| compound | space group | system | theory | remark | highest optical phonon frequency at Γ [cm^-1] | experimental value |
|---|---|---|---|---|---|---|
| ordered Hf0.5Ti0.5O2 | I-4m2 | - | DFT (PBEsol) | without LO-TO splitting | 681 | - |
| cesium copper bismuth chloride Cs2CuBiCl6 | P4/mmm | - | PET-MAD-S 1.6 (machine-learned potential) | without LO-TO splitting | 232 | - |
| barium titanium niobium oxide Ba2TiNbO6 | P4/mmm | pressurized to 7.5 GPa | DFT (PBEsol) | without LO-TO splitting | 651 | - |
| Ni4TiSiO8 | F-43m | in the unit cell of Ni4TiGeO8 | DFT (PBEsol) | without LO-TO splitting | 725 | - |
| Mo2SSe2Te | P3m1 | - | PET-OMAD-S+D3(BJ) (machine-learned potential) | without LO-TO splitting | 421 | - |
| Cd2Sn2S3Te | P3m1 | - | PET-OMat-S (machine-learned potential) | without LO-TO splitting | 235 | - |
| RuTe2 | Pa-3 | +1% biaxial strain in the (001) plane | DFT (PBE) | without LO-TO splitting | 219 | unstrained RuTe2 (Pa-3): highest zone-centre phonon = 247 cm⁻¹ (single crystal, 80 K, far-infrared reflectance peak) |
| cadmium mercury zinc selenide CdHgZnSe3 | P3m1 | - | r2SCAN meta-GGA | without LO-TO splitting | 216 | - |
| zinc-blende AlSb | - | - | LAK | without LO-TO splitting | 317 | highest zone-centre phonon = 319 cm⁻¹ (infrared reststrahlen reflectivity) |
| ordered Ge0.125Si0.875 | P-43m | -1.2% (001) biaxial strain | PET-MAD-S 1.6 (machine-learned potential) | without LO-TO splitting | 508 | - |
| ordered ZnSe0.5Te0.5 | R3m | (0001) in-plane biaxial strain of -3%, no out-of-plane cell relaxation | DFT (PBE) | without LO-TO splitting | 216 | - |
| InAlAsSb | Pmm2 | +1% (001) biaxial strain | DFT (PBE) | without LO-TO splitting | 312 | - |